When the (110) surface plane of zinc blende Ge<sub>0.5</sub>Si<sub>0.5</sub> is calculated with the study of adsorption in HSE06+D4 (starting from r2SCAN's structures), the adsorption energy of H by HSE06+D4 is -0.42 eV.
When Na<sub>2</sub>BaTa<sub>2</sub>O<sub>7</sub> (#139) is calculated with r2SCAN for the defects, against the other code's G0W0 band edges, the p-type doping limit above G0W0's valence-band top is 2.23 eV.
We ran r2SCAN+U on neutral V<sub>O</sub> in Li<sub>2</sub>CuW<sub>2</sub>O<sub>8</sub> (#2) (O-rich) and found that its formation energy is 3.61 eV.
When As<sub>Si</sub> in pyrophyllite dehydroxylate (Al<sub>2</sub>Si<sub>4</sub>O<sub>11</sub>) is calculated with r2SCAN+rVV10, against HSE06's band edges, the defect's acceptor level, above the valence-band top is 3.39 eV and the defect's deepest level, from the nearer band edge is 2.72 eV.
We ran HSE06 on Zn<sub>8</sub>OsTa<sub>7</sub>O<sub>28</sub> (#1) and found that its calculated band gap is 2.53 eV.
We ran r²SCAN on ScNi<sub>3</sub> (#221) and found that its density is 7.41 g/cm³, its energy above competing phases is 38 meV/atom, its cohesive energy is 4.86 eV/atom and its states at Fermi level is 0.72 per eV per atom.
When ZrPtCu<sub>4</sub> (#216) is calculated with the RPA on formation and cohesion (on r2SCAN's orbitals) (remark: from hcp Zr), the formation energy by the RPA is -0.41 eV per atom.
We ran r²SCAN on MgPt2Si2 (C2/m) and found that its shear modulus is 60 GPa and its Young's modulus is 158 GPa.
When Ti<sub>5</sub>N<sub>2</sub> (#15) is calculated with PBEsol, the bulk modulus is 184 GPa.
We ran r2SCAN+rVV10 (on a learned potential's structures, which DFT didn't relax again where its forces were small, with any size correction from that potential's own relaxations) on MgCd2Se2S (Cmc21) (ion: Ag, by: interstitial, directions: 1) and found that its migration barrier for interstitial Ag along the easiest path is 0.33 eV.
In experiments on BaLu2Te4 (Pnma), the volume is 33.78 Å³/atom (293 K, diffraction). When BaLu<sub>2</sub>Te<sub>4</sub> (#62) is calculated with r2SCAN+rVV10, the volume is 33.9 Å³/atom.
We ran the study of doping limits (r2SCAN, against HSE06's band edges) on ordered Sc<sub>0.125</sub>Al<sub>0.875</sub>N (#8) and found that its n-type doping limit below the conduction-band bottom is -0.08 eV and its p-type doping limit above the valence-band top is 0.69 eV.
When NiMn3O8 (R-3m) is calculated with r2SCAN+U+rVV10, the density is 4.73 g/cm³ and the energy above competing phases is 130 meV/atom.
When Ta<sub>3</sub>In (#223) is calculated with r2SCAN+rVV10, the volume is 18.4 Å³/atom.
We ran r²SCAN on Sc<sub>2</sub>Zr<sub>5</sub>O<sub>13</sub> (#146) and found that its net magnetic moment is 0.00 μB/atom.
We ran r2SCAN+DMFT at 600 K with a fixed double counting, paramagnetic on YCo<sub>4</sub>B (#191) (double counting: fixed, kelvin: 600) and found that its paramagnet's gap by DMFT is 0.0 eV.
We ran r2SCAN+rVV10 on HfZr<sub>2</sub>N<sub>2</sub>H (#164) and found that its bulk modulus is 212 GPa.
As measured, HgWO4 (C2/c) has a bulk modulus of 72.7 GPa (powder, high-pressure X-ray diffraction to 16 GPa). We ran r2SCAN+rVV10 on mercury tungstate (HgWO<sub>4</sub>) (#15) and found that its bulk modulus is 91 GPa.
When Cs2KAuGe4 (Pmmn) is calculated with r²SCAN, the formation energy is -0.32 eV/atom.
When Li<sub>3</sub>TlNb<sub>8</sub>O<sub>22</sub> (#1) is calculated with DD-r2SCANH with spin-orbit coupling, the calculated band gap is 3.71 eV.
When Bi in dilute solid solution in BiHf<sub>15</sub>N<sub>8</sub> (#44) is calculated with r²SCAN, the heat of solution of the dopant is 4.27 eV, the heat of solution of the dopant at saturation is 4.66 eV, the change of volume by one atom of the dopant is 6.4 Å³ and the binding energy of the dopant with a vacancy is 1.85 eV.
We ran r2SCAN+rVV10 on the (100) surface plane of tin niobate (SnNb<sub>2</sub>O<sub>6</sub>) (#15) and found that its semilocal electron affinity is 3.37 eV and its semilocal ionisation energy is 5.25 eV.
When Nb2Se (C2/m) is measured, the volume is 18.51 Å³/atom (diffraction). We ran r2SCAN+rVV10 on Nb<sub>2</sub>Se (#12) and found that its volume is 18.6 Å³/atom.
We ran HSE06 with spin-orbit coupling where it matters, over all directions on PrAlTeO<sub>6</sub> (#163) (remark: without spin-orbit coupling) and found that its mean electron effective mass is 0.56 m_e.
We ran r2SCAN+U+rVV10 on Ba2CuScO4 (P4/mmm) and found that its shear modulus is 38 GPa and its Young's modulus is 100 GPa.
When MgScAlO<sub>4</sub> (#10) is calculated with HSE06, the calculated least direct gap is 5.93 eV.
We ran HSE06+D3 on Sc2TeO6 (P321) and found that its net magnetic moment is 0.00 μB/atom.
When the (110) surface plane of chalcopyrite MgSnAs<sub>2</sub> is calculated with r²SCAN (remark: on (110), C next to Sn, H to As), the barrier to splitting adsorbed CH4 in r2SCAN is 1.65 eV, the barrier to splitting gaseous CH4 in r2SCAN is 1.506 eV, the energy of CH4's fragments side by side in r2SCAN is -0.18 eV and the transition-state energy for splitting CH4 in r2SCAN is 1.51 eV.
We ran r²SCAN on the (010) surface of BiScO4 (Cmmm) and found that its ionization energy is 7.76 eV.
When Cd<sub>2</sub>TiO<sub>4</sub> (#55) is calculated with r²SCAN, the net magnetic moment is 0.00 μB/atom.
We ran r²SCAN on CuTaO3 (R-3c) and found that its density is 8.83 g/cm³, its energy above competing phases is 84 meV/atom and its cohesive energy is 6.31 eV/atom.
When BiNbO4 (P-1) is measured, the band gap is 3.36 eV (powder, diffuse reflectance). When BiNbO4 (phase not stated) is measured, the density is 7.297 g/cm³ (from XRD lattice parameters). We ran HSE06 on BiNbO4 (P-1) and found that its calculated least direct gap is 3.97 eV, its density is 7.34 g/cm³ and its energy above competing phases is 10 meV/atom.